With PET-OMat-S (machine-learned potential), we obtain for TiCrN₂ (P4/mmm) a volume per atom of 9.2 Å³/atom.

Calculations on YAlSi (Cmcm) with PBE yield a volume per atom of 19.7 Å³/atom. Experimentally, YAlSi (Cmcm) has a volume of 19.57 Å³/atom (diffraction).

With PBEsol, we obtain for ZrTi (P-6m2) (1 + 1 superlattice) a volume per atom of 19.6 Å³/atom.

Calculations on SnMoNi₆ (Pmm2) (superlattice with a 1 + 1 repeat) with LDA yield a volume per atom of 11.6 Å³/atom.

With PBEsol, we obtain for Sc₂InGaAl₂N₆ (P4mm) (superlattice with a 1 + 1 repeat) a volume per atom of 10.3 Å³/atom.

Calculations on PdNiSeTe (P3m1) with PBE yield a volume per atom of 18.8 Å³/atom.

With PBE, we obtain for CdZnSSe (R3m) a volume per atom of 24.8 Å³/atom.

With PET-MAD-S 1.6 (machine-learned potential), we obtain for beta-Mg3As2 (P-3m1) a volume per atom of 21.2 Å³/atom. In the lab, Mg3As2 (Pn-3m) shows a volume of 22.70 Å³/atom (diffraction).

Calculations on SnSiGe (Pmna) (superlattice with a 2 + 2 repeat) with PBE yield a volume per atom of 26.2 Å³/atom.

Calculations on WRu₂Co (P6̄m2) with MACE-MPA-0 (machine-learned potential) yield a volume per atom of 13.8 Å³/atom.

Calculations on NbSbTe₈ (P422) (superlattice with a 1 + 1 repeat) with PET-OMat-S (machine-learned potential) yield a volume per atom of 33.8 Å³/atom.

With GFN1-xTB (tight binding), we obtain for Al₂Ga₂P₃As (Pm) (superlattice with a 2 + 2 repeat) a volume per atom of 22.0 Å³/atom.

With GFN1-xTB (tight binding), we obtain for wurtzite AlP (P63mc) a volume per atom of 21.5 Å³/atom.

Calculations on ordered Ta₀.₅Nb₀.₅Re (C2/m) with r²SCAN yield a volume per atom of 16.1 Å³/atom.

With PBE, we obtain for Mo₂PtAg (Pmm2) a volume per atom of 15.8 Å³/atom.

With PET-OMAD-S (machine-learned potential), we obtain for hcp Ti a volume per atom of 16.7 Å³/atom. Experimentally, it has a volume of 17.66 Å³/atom (diffraction).